First-principles data

| Crystal | Space group | experimental value | Method | Volume [Å³/atom] |
|---|---|---|---|---|
| KFeO2 | I-42d | KFeO2 (Pbca): volume 15.55 Å³/atom (diffraction) | r2SCAN+U | 16 |
| YRh2Sn | Fm-3m | - | DFT-PBE | 18 |
| BaZrF6 | Fm-3m | BaZrF6 (Cmme): volume 15.02 Å³/atom (293 K, diffraction) | DFT-r2SCAN | 25 |
| Zn(OH)2·H2O | Fdd2 | - | r2SCAN+rVV10 | 9 |
| Ca2NiSn2 | C2/m | - | DFT-r2SCAN | 25 |
| Pb2ReO4F3 | Cc | - | r2SCAN+rVV10 | 15 |
| TiNiAl | Cmcm | - | DFT-r2SCAN | 14 |
| rock-salt ScSb | Fm-3m | volume 25.05 Å³/atom (diffraction) | r2SCAN+rVV10 | 25 |
| Sr2CuPtO6 | I4/m | - | DFT-r2SCAN | 12 |
| vacancy-ordered double perovskite Cs2HfCl6 | - | - | DFT-PBE | 35 |
| Sr2CoO4 | I4/mmm | - | DFT-PBEsol | 12 |
| Sr4Mn2Ga2O11 | Cmmm | - | DFT-r2SCAN | 12 |